- C3H5AuClN (P21/m), at 8 GPa: MACE-MPA-0+D3(BJ) (machine-learned potential) volume per atom 9.8 Å3/atom
- rock-salt mercury sulfide: r2SCAN+D3(BJ) volume per atom 20.7 Å3/atom [experiment: HgS (F-43m): volume = 25.05 Å³/atom (diffraction)]
- C18H10Cl2N2O4 (P2_1/c, No. 14), at 4 GPa: PET-MAD-S 1.6+D3(BJ) (machine-learned potential) volume per atom 8.7 Å3/atom [experiment: C18H10Cl2N2O4 (P21/c) at ambient pressure: volume = 10.73 Å³/atom (305 K, diffraction)]
- Ag2Cd2InGa (Pm), +2.4% biaxial strain in the (001) plane: DFT-r2SCAN volume per atom 20.5 Å3/atom
- HfTe5 (Cmcm), -1.5% uniaxial strain along [001]: r2SCAN+D3(BJ) volume per atom 33.1 Å3/atom [experiment: unstrained HfTe5 (Cmcm): volume = 32.95 Å³/atom (diffraction)]
- Sr2Ca2Sb2Te (I4/mmm, No. 139): TPSSh volume per atom 39.1 Å3/atom
- AgAlS2 (silver aluminum sulfide) (P3m1, No. 156), +1% uniaxial strain along [11-20]: AM05 volume per atom 18.0 Å3/atom [experiment: unstrained AgAlS2 (P3m1): volume = 18.14 Å³/atom (diffraction)]
- Cr3C2 (P4/mbm), +1% biaxial strain in the (110) plane: PET-OMAD-S (machine-learned potential) volume per atom 8.3 Å3/atom [experiment: unstrained Cr3C2 (Pnma): volume = 9.02 Å³/atom (diffraction)]
- C40H60N2O6 (P-1, No. 2), at 4 GPa: rVV10 volume per atom 6.8 Å3/atom [experiment: C40H60N2O6 (P-1) at ambient pressure: volume = 8.25 Å³/atom (120 K, diffraction)]
- Kr (Fm-3m), +1% biaxial strain in the (111) plane: HSE06+D3 volume per atom 55.4 Å3/atom
- MgHg3S4 (R3m, No. 160): DFT-r2SCAN volume per atom 25.2 Å3/atom
- InB4P3As2 (R3m): r2SCAN+rVV10 volume per atom 14.8 Å3/atom
- Hf3PdCoCuAl3 (P-6, No. 174): PET-OMat-S (machine-learned potential) volume per atom 16.4 Å3/atom
- Ir8Li3MgGe4 (I4/mmm, No. 139): DFT-r2SCAN volume per atom 13.3 Å3/atom
- CuAl3P2Se2 (P-4m2, No. 115): DFT-HSE06 volume per atom 21.2 Å3/atom
- ilmenite-type MgGeO3 (R-3), -1% uniaxial strain along [0001]: DFT-HSE06 volume per atom 9.6 Å3/atom [experiment: unstrained MgGeO3 (R-3): volume = 9.67 Å³/atom (diffraction)]
- monoclinic AgCNS: DFT-r2SCAN volume per atom 17.8 Å3/atom [experiment: volume = 17.71 Å³/atom (diffraction)]
- Gd2AgZn (P4/mmm, No. 123), -2% biaxial strain in the (001) plane: DFT-HSE06 volume per atom 23.9 Å3/atom
- Ir3Co4Pt (P4mm): optPBE-vdW volume per atom 13.1 Å3/atom
- La2CoLiC (P4/mmm): DFT-HSE06 volume per atom 20.8 Å3/atom
- A15 tantalum: DFT-PBEsol volume per atom 18.1 Å3/atom [experiment: Ta (P-421m): volume = 18.34 Å³/atom (diffraction)]
- phenanthrene (C14H10): PET-OMat-S+D3(BJ) (machine-learned potential) volume per atom 9.5 Å3/atom [experiment: volume = 10.09 Å³/atom (diffraction)]
- Ag4Al3 (I4mm, No. 107): PET-OMAD-S (machine-learned potential) volume per atom 16.2 Å3/atom
- γ′-Ni3Al (Pm-3m), +0.8% uniaxial strain along [111]: PET-OMat-S (machine-learned potential) volume per atom 11.3 Å3/atom